Simulation summary

DFT-HSE06 gives MgHgSe2 in Cm, #8 a volume per atom of 28 Å³ per atom.
DFT-PBEsol gives Ba2As in Fm-3m, #225 a volume per atom of 38 Å³ per atom. When Ba2As (I4/mmm) is measured, the volume is 38.07 Å³/atom (diffraction).
DFT-HSE06 predicts that CaMg3Rh4N4 in I-42m, #121 has a volume per atom of 14 Å³ per atom.
DFT (LDA) predicts that BiSbOS2 in P4/nmm, #129 has a volume per atom of 20 Å³ per atom.
PET-OMat-S (machine-learned potential) gives ZrNb2W in P4/mmm a volume per atom of 19 Å³ per atom.
PET-OMAD-S (machine-learned potential) gives Y2Se2Te in Immm, #71 a volume per atom of 31 Å³ per atom.
SCAN gives NiAs-type aluminum arsenide a volume per atom of 18 Å³ per atom. Experiment gives AlAs (F-43m) a volume of 22.67 Å³/atom (diffraction).
PET-OMat-S (machine-learned potential) gives TaNb5 in Cmmm, #65 a volume per atom of 18 Å³ per atom.